Simulation summary

crystal & symmetry & theory & volume [A^3/atom] & expt. \\
\hline
orthorhombic distrontium copper trioxide & Immm, #71 & GGA-PBEsol & 14 & volume 14.54 Å³/atom (diffraction) \\